formula; symmetry; case; experiment; method; result
YScIn2N4; R-3m; R-3m atomic arrangement with 33% mixed pairs; -; PET-MAD-S 1.6 (machine-learned potential); volume 12.7 Å³ per atom
Ag4VAl3O8; R-3m; -; -; PBE+U; magnetic moment 0.12 μB per atom
MgH2MoO5; P-1; uniaxially strained by +2% along [001]; unstrained MgH2MoO5 (P-1): volume = 11.79 Å³/atom (diffraction); GGA-PBE; volume 12.4 Å³ per atom
TiGeO4; F-43m; at 3 GPa; -; BLYP; lowest optical phonon at the zone centre (negative if imaginary) -124.7 cm⁻¹
Fe5Co3Ni2; P4/mmm; -; -; GGA-PBEsol; magnetic moment 2.00 μB per atom
Pt4Si3Ge; Pm; +1.5% biaxial strain in the (001) plane; -; r²SCAN; volume 15.7 Å³ per atom
Mn2SeSO8; Amm2; -1% biaxial strain in the (001) plane; -; CHGNet 0.3.0 (machine-learned potential); "energy relative to the unstrained cell 0.758 meV/atom; mean in-plane stress, positive in tension -0.911 GPa"
GaN; -; at 2.5 GPa; GaN (wurtzite, P63mc) at ambient pressure: band gap = 3.4 eV (optical); PBE0@PBE; theoretical smallest direct gap 3.692 eV
AgZn3SbO6; R-3c; -; -; SevenNet-l3i5 (machine-learned potential); volume 13.0 Å³ per atom
PbFe2TiO6; R3; +1% biaxial strain in the (0001) plane; -; GGA-PBEsol; "lattice constant a 5.321 Å; lattice constant c 13.91 Å; density 6.758 g/cm³; mean distance to the nearest neighbour 1.996 Å; shortest distance from Fe to its first shell of neighbours 1.929 Å; longest distance from Fe to its first shell of neighbours 2.149 Å"
Cu3TeS3Cl; R3m; biaxial ε∥ = +1%, (11-20) plane; -; r²SCAN; "energy relative to the unstrained cell 1.355 meV/atom; mean in-plane stress, positive in tension 1.070 GPa"
GaAlNAs; R3m; -; -; GGA-PBE; volume 17.1 Å³ per atom